Formula; Space group; Case; lab value; Method; Result
WMnN2; P6_3/mmc, #194; -; -; PBEsol; "E_Hill 472.2 GPa; C11 614.8 GPa; C12 180.8 GPa; C13 148.7 GPa; C33 639.2 GPa; C44 144.2 GPa"
NiCoIrV; Pmmm, #47; -; -; PBEsol; "E_Hill 398.8 GPa; Hill-averaged Poisson ratio 0.264; longitudinal sound speed in the polycrystalline material 6.204 km/s; polycrystalline transverse sound velocity 3.515 km/s; elastic Debye temperature θD 512.2 K"
SnZr2C; P6_3/mmc, #194; lattice parameters set to Zr2GeC values; unstrained SnZr2C (P63/mmc): Young's modulus = 178 GPa; HSE06; "E_Hill 295.1 GPa; C11 323.1 GPa; C12 127.9 GPa; C13 151.9 GPa; C33 374.7 GPa; C44 151.9 GPa"
ilmenite-type ZnSiO3; -; -; -; WC; "E_Hill 204.1 GPa; C11 426.8 GPa; C12 161.0 GPa; C13 104.8 GPa; C33 317.7 GPa"